Computed values

At the r²SCAN+rVV10 shifted to the HSE06 gap level, KLuTe2 [P63/mmc, hexagonal] shows a refractive index at long wavelengths of 2.49, an electronic permittivity of 6.20, a refractive index at 589 nm of 2.74, a birefringence at long wavelengths of 0.141, a birefringence at 589 nm of 0.232 and an onset of direct absorption at 1 per μm of 3.03 eV.
According to r²SCAN shifted to the HSE06 gap, Ag2F6Sn [P42/mnm, tetragonal] has a refractive index at long wavelengths of 1.54, an electronic permittivity of 2.37, a refractive index at 589 nm of 1.56, a birefringence at long wavelengths of 0.008, a birefringence at 589 nm of 0.006 and a Abbe number of 39.
According to r²SCAN shifted to the HSE06 gap, C2GdLiO6 [C2/c, monoclinic] has a refractive index at long wavelengths of 1.68, an electronic permittivity of 2.81, a refractive index at 589 nm of 1.69, a birefringence at long wavelengths of 0.138, a birefringence at 589 nm of 0.143 and a Abbe number of 77.
According to r²SCAN+U shifted to the HSE06 gap, FeLi5O8Si2 [C2, monoclinic] has a refractive index at long wavelengths of 1.66, an electronic permittivity of 2.76, a refractive index at 589 nm of 1.69, a birefringence at long wavelengths of 0.034, a birefringence at 589 nm of 0.039 and a Abbe number of 33.
At the r²SCAN+U shifted to the HSE06 gap level, TmMnO3 [Pnma] shows a refractive index at long wavelengths of 2.22, an electronic permittivity of 4.93, a refractive index at 589 nm of 2.37, a birefringence at long wavelengths of 0.144, a birefringence at 589 nm of 0.233 and an onset of direct absorption at 1 per μm of 2.72 eV.
At the r²SCAN+rVV10 shifted to the HSE06 gap level, GeIn2Te6 [C2/c, monoclinic] shows a refractive index at long wavelengths of 3.26, an electronic permittivity of 10.7, a refractive index at 589 nm of 4.01, a birefringence at long wavelengths of 0.623, a birefringence at 589 nm of 1.083 and an onset of direct absorption at 1 per μm of 1.42 eV.
According to r²SCAN+rVV10 shifted to the HSE06 gap, CaCl8Na2Pb [P2/m, monoclinic] has a refractive index at long wavelengths of 1.86, an electronic permittivity of 3.44, a refractive index at 589 nm of 2.05, a birefringence at long wavelengths of 0.001, a birefringence at 589 nm of 0.256 and an onset of direct absorption at 1 per μm of 1.88 eV.
According to r²SCAN+rVV10 shifted to the HSE06 gap, Bi2K2NaSc [Ibam, orthorhombic] has a refractive index at long wavelengths of 2.67, an electronic permittivity of 7.14, a refractive index at 589 nm of 3.44, a birefringence at long wavelengths of 0.233, a birefringence at 589 nm of 0.904 and an onset of direct absorption at 1 per μm of 1.77 eV.
According to r²SCAN shifted to the HSE06 gap, magnesium hafnate [Cmcm, orthorhombic] has a refractive index at long wavelengths of 1.95, an electronic permittivity of 3.81, a refractive index at 589 nm of 1.99, a birefringence at long wavelengths of 0.041, a birefringence at 589 nm of 0.048 and a Abbe number of 40.
At the r²SCAN+U shifted to the HSE06 gap level, Hg2Ni2SF6 [Fd-3m] shows a refractive index at long wavelengths of 1.88, an electronic permittivity of 3.52, a refractive index at 589 nm of 1.92, a Abbe number of 31, an onset of direct absorption at 1 per μm of 4.30 eV and a calculated onset above band gap of 1.14 eV.
At the r²SCAN shifted to the HSE06 gap level, Na3B3O5(OH)2 [Pnma] shows a refractive index at long wavelengths of 1.51, an electronic permittivity of 2.28, a refractive index at 589 nm of 1.52, a birefringence at long wavelengths of 0.072, a birefringence at 589 nm of 0.074 and a Abbe number of 76.
According to r²SCAN+U+rVV10 shifted to the HSE06 gap, Cl9Cs3V2 [P63/mmc, hexagonal] has a refractive index at long wavelengths of 1.78, an electronic permittivity of 3.16, a refractive index at 589 nm of 1.82, a birefringence at long wavelengths of 0.003, a birefringence at 589 nm of 0.003 and a Abbe number of 23.
At the r²SCAN+rVV10 shifted to the HSE06 gap level, Tl2UCl5F [Cm] shows a refractive index at long wavelengths of 1.84, an electronic permittivity of 3.39, a refractive index at 589 nm of 1.87, a birefringence at long wavelengths of 0.018, a birefringence at 589 nm of 0.018 and a Abbe number of 36.
At the r²SCAN+rVV10 shifted to the HSE06 gap level, Ba3S6ScY [R-3c, rhombohedral] shows a refractive index at long wavelengths of 2.32, an electronic permittivity of 5.37, a refractive index at 589 nm of 2.45, a birefringence at long wavelengths of 0.108, a birefringence at 589 nm of 0.165 and a Abbe number of 11.
At the r²SCAN+rVV10 shifted to the HSE06 gap level, C15H17N5O [P-1, triclinic] shows a refractive index at long wavelengths of 1.87, an electronic permittivity of 3.51, a refractive index at 589 nm of 2.01, a birefringence at long wavelengths of 0.613, a birefringence at 589 nm of 0.897 and an onset of direct absorption at 1 per μm of 3.00 eV.
At the r²SCAN shifted to the HSE06 gap level, BaCuS3Y [P21/m, monoclinic] shows a refractive index at long wavelengths of 2.36, an electronic permittivity of 5.57, a refractive index at 589 nm of 2.51, a birefringence at long wavelengths of 0.091, a birefringence at 589 nm of 0.140 and an onset of direct absorption at 1 per μm of 2.52 eV.
At the r²SCAN shifted to the HSE06 gap level, HgMoO6Ti [P3, trigonal] shows a refractive index at long wavelengths of 2.38, an electronic permittivity of 5.68, a refractive index at 589 nm of 2.51, a birefringence at long wavelengths of 0.212, a birefringence at 589 nm of 0.231 and a Abbe number of 15.
At the r²SCAN shifted to the HSE06 gap level, La2O2(CN2) [P-3m1] shows a refractive index at long wavelengths of 1.97, an electronic permittivity of 3.88, a refractive index at 589 nm of 2.01, a birefringence at long wavelengths of 0.298, a birefringence at 589 nm of 0.329 and a Abbe number of 32.
According to r²SCAN+rVV10 shifted to the HSE06 gap, CdKPS4 [P21/m, monoclinic] has a refractive index at long wavelengths of 2.20, an electronic permittivity of 4.82, a refractive index at 589 nm of 2.28, a birefringence at long wavelengths of 0.106, a birefringence at 589 nm of 0.131 and a Abbe number of 18.
According to r²SCAN+rVV10 shifted to the HSE06 gap, KPbPuCl6 [P42nm] has a refractive index at long wavelengths of 1.69, an electronic permittivity of 2.87, a refractive index at 589 nm of 1.72, a birefringence at long wavelengths of 0.038, a birefringence at 589 nm of 0.040 and a Abbe number of 41.
According to r²SCAN+rVV10 shifted to the HSE06 gap, C17H14FNO3 [P21, monoclinic] has a refractive index at long wavelengths of 1.71, an electronic permittivity of 2.92, a refractive index at 589 nm of 1.75, a birefringence at long wavelengths of 0.142, a birefringence at 589 nm of 0.155 and a Abbe number of 28.
At the r²SCAN shifted to the HSE06 gap level, Ba4C4F2MgN8 [P21/c, monoclinic] shows a refractive index at long wavelengths of 1.90, an electronic permittivity of 3.60, a refractive index at 589 nm of 1.94, a birefringence at long wavelengths of 0.112, a birefringence at 589 nm of 0.124 and a Abbe number of 33.
At the r²SCAN+rVV10 shifted to the HSE06 gap level, PrS6Sm3 [P21/m, monoclinic] shows a refractive index at long wavelengths of 2.52, an electronic permittivity of 6.35, a refractive index at 589 nm of 2.71, a birefringence at long wavelengths of 0.028, a birefringence at 589 nm of 0.039 and an onset of direct absorption at 1 per μm of 2.39 eV.
At the r²SCAN shifted to the HSE06 gap level, O5PbSiZr [C2/c, monoclinic] shows a refractive index at long wavelengths of 2.01, an electronic permittivity of 4.03, a refractive index at 589 nm of 2.05, a birefringence at long wavelengths of 0.056, a birefringence at 589 nm of 0.059 and a Abbe number of 31.
According to r²SCAN+U shifted to the HSE06 gap, FeMn2O6W [P1, triclinic] has a refractive index at long wavelengths of 2.32, an electronic permittivity of 5.38, a refractive index at 589 nm of 2.55, a birefringence at long wavelengths of 0.089, a birefringence at 589 nm of 0.212 and an onset of direct absorption at 1 per μm of 2.30 eV.
According to r²SCAN shifted to the HSE06 gap, Ag2Ba2F2SSe [P4mm, tetragonal] has a refractive index at long wavelengths of 2.24, an electronic permittivity of 5.01, a refractive index at 589 nm of 2.38, a birefringence at long wavelengths of 0.038, a birefringence at 589 nm of 0.080 and an onset of direct absorption at 1 per μm of 2.41 eV.
At the r²SCAN+rVV10 shifted to the HSE06 gap level, Tl2AcScTe4 [P2/m] shows a refractive index at long wavelengths of 3.03, an electronic permittivity of 9.17, a refractive index at 589 nm of 3.70, a birefringence at long wavelengths of 0.081, a birefringence at 589 nm of 0.173 and an onset of direct absorption at 1 per μm of 1.86 eV.
According to r²SCAN+rVV10 shifted to the HSE06 gap, Ge(N2H6)F6·H2O [Pnma, orthorhombic] has a refractive index at long wavelengths of 1.46, an electronic permittivity of 2.14, a refractive index at 589 nm of 1.47, a birefringence at long wavelengths of 0.003, a birefringence at 589 nm of 0.003 and a Abbe number of 100.
According to r²SCAN+rVV10 shifted to the HSE06 gap, AgF7Ru [P21/c, monoclinic] has a refractive index at long wavelengths of 2.00, an electronic permittivity of 3.98, a refractive index at 589 nm of 2.22, a birefringence at long wavelengths of 0.408, a birefringence at 589 nm of 0.747 and an onset of direct absorption at 1 per μm of 2.67 eV.
At the r²SCAN shifted to the HSE06 gap level, AsKO8P2 [P-3, trigonal] shows a refractive index at long wavelengths of 1.63, an electronic permittivity of 2.67, a refractive index at 589 nm of 1.65, a birefringence at long wavelengths of 0.045, a birefringence at 589 nm of 0.051 and a Abbe number of 56.
At the r²SCAN shifted to the HSE06 gap level, La4O9Sr3 [Cc, monoclinic] shows a refractive index at long wavelengths of 1.99, an electronic permittivity of 3.95, a refractive index at 589 nm of 2.02, a birefringence at long wavelengths of 0.018, a birefringence at 589 nm of 0.020 and a Abbe number of 38.
At the r²SCAN shifted to the HSE06 gap level, CdSO4·H2O [P21/c, monoclinic] shows a refractive index at long wavelengths of 1.63, an electronic permittivity of 2.66, a refractive index at 589 nm of 1.65, a birefringence at long wavelengths of 0.048, a birefringence at 589 nm of 0.049 and a Abbe number of 72. Experimentally, CdSO4·H2O (P21/c) has a refractive index of 1.582 (powder, at 589 nm, least principal value, grain immersion in white light).